Calculated properties

Task: estimate the rVV10 result for TiTeSe2S2 (P-1).
Answer: volume per atom 24 Å3/atom

Task: estimate the DFT-LDA result for tetragonal Ga5 Ru1 Y1 (P4/mmm).
Answer: volume per atom 17 Å3/atom

Q: What does DFT-LDA give for trigonal Cd2 Hg1 S4 Zn1 (P3m1)?
A: The volume per atom is 23 Å3/atom.

Task: estimate the PBEsol+D3(BJ) result for rhombohedral Br1 F2 Rb1 (R3̄m).
Answer: volume per atom 26 Å3/atom

Q: What does DFT (r2SCAN) give for Nb2Ru2CN2 (Imm2)?
A: The volume per atom is 11 Å3/atom.

Q: What does DFT (r2SCAN) give for hexagonal NbB₂ (niobium diboride) (P6₃/mmc)?
A: The volume per atom is 10 Å3/atom.

Q: What does DFT (r2SCAN) give for trigonal Al2 Fe3 Si1 (P3̄m1)?
A: The volume per atom is 11 Å3/atom.

Task: estimate the MEAM (force field) result for 4H-carborundum (P6₃mc) (-0.5% biaxial strain in the (11-20) plane).
Answer: volume per atom 10 Å3/atom
Measurements on unstrained SiC (51-layer polytype, R3m) find a volume of 10.34 Å³/atom (diffraction).

Q: What does DFT (r2SCAN) give for LaTeF (P-6m2)?
A: The volume per atom is 24 Å3/atom.

Q: What does DFT (PBEsol) give for hexagonal Ir3 Re1 (P6₃/mmc)?
A: The volume per atom is 14 Å3/atom.

Task: estimate the DFT (PBEsol) result for Li3BrI2 (I4/mmm).
Answer: volume per atom 24 Å3/atom

Q: What does DFT (r2SCAN) give for Zn2SiO4 (I-42m) (at 3 GPa)?
A: The volume per atom is 12 Å3/atom.
Experiment gives Zn2SiO4 (R-3) at ambient pressure a volume of 12.46 Å³/atom (diffraction).

Q: What does PET-OMat-S (machine-learned potential) give for GaAl2P2As (P3m1) (at 0.5 GPa)?
A: The volume per atom is 22 Å3/atom.

Q: What does DFT (PBEsol) give for cubic H6 Ir1 Mg1 Na1 (F4̄3m)?
A: The volume per atom is 9 Å3/atom.

Q: What does DFT (PBEsol) give for rhombohedral Ca1 I1 O6 Rb1 Sr1 (R3) (at 2.5 GPa)?
A: The volume per atom is 15 Å3/atom.

Task: estimate the vdW-DF3-opt1 result for monoclinic Hf1 S4 Se2 Zr2 (Cm).
Answer: volume per atom 23 Å3/atom

Task: estimate the BLYP result for α-gallia (R3̄c) (-2.4% biaxial strain in the (10-10) plane).
Answer: volume per atom 10 Å3/atom
As measured, unstrained Ga2O3 (C2/m) has a volume of 10.44 Å³/atom (273 K, diffraction).

Task: estimate the hybrid DFT (HSE06) result for orthorhombic Cu2 Ge1 Hg1 Se2 Te2 (Fmm2).
Answer: volume per atom 26 Å3/atom

Q: What does DFT (r2SCAN) give for trigonal RbInMo₂O₈ (rubidium indium molybdate) (P3̄m1)?
A: The volume per atom is 19 Å3/atom.
In experiments on it, the volume is 18.62 Å³/atom (diffraction).

Task: estimate the DFT (r2SCAN) result for tetragonal Br4 In1 K3 (I4/mmm) (+2.4% biaxial strain in the (001) plane).
Answer: volume per atom 38 Å3/atom

Q: What does SCAN+rVV10 give for monoclinic As1 Bi3 Mg2 (C2)?
A: The volume per atom is 30 Å3/atom.

Q: What does DFT (r2SCAN) give for orthorhombic Mo1 N2 Ti2 V1 (Imm2)?
A: The volume per atom is 12 Å3/atom.

Q: What does vdW-DF2 give for CsBaCO3F (P-6m2)?
A: The volume per atom is 21 Å3/atom.

Task: estimate the SG4 result for ScRhNiIn (Imm2).
Answer: volume per atom 16 Å3/atom

Task: estimate the HSEsol result for rhombohedral In4 N1 P3 (R3m) (+2% biaxial strain in the (0001) plane).
Answer: volume per atom 23 Å3/atom

Q: What does MACE-MPA-0 (machine-learned potential) give for rutile niobium(IV) oxide?
A: The volume per atom is 12 Å3/atom.
In the lab, NbO2 (I41/a) shows a volume of 11.72 Å³/atom (diffraction).

Task: estimate the DFT-LDA result for tetragonal C1 Ni1 Rh2 Zn1 (P4/mmm).
Answer: volume per atom 12 Å3/atom

Q: What does PET-OMat-S (machine-learned potential) give for ReAlSi (I4mm)?
A: The volume per atom is 14 Å3/atom.

Q: What does DFT (r2SCAN) give for orthorhombic In2 Rh1 Y1 (Cmcm) (+1.6% biaxial strain in the (100) plane)?
A: The volume per atom is 22 Å3/atom.

Q: What does DFT (r2SCAN) give for magnesium metasilicate ilmenite (+0.75% uniaxial strain along [1-100])?
A: The volume per atom is 9 Å3/atom.
As measured, unstrained MgSiO3 (R-3) has a volume of 8.75 Å³/atom (diffraction).

Q: What does Stillinger-Weber (force field) give for rhombohedral Cd2 S1 Se1 (R3m)?
A: The volume per atom is 26 Å3/atom.

Task: estimate the DFT (PBEsol) result for hexagonal LiZnAs (lithium zinc arsenide) (P6₃mc).
Answer: volume per atom 16 Å3/atom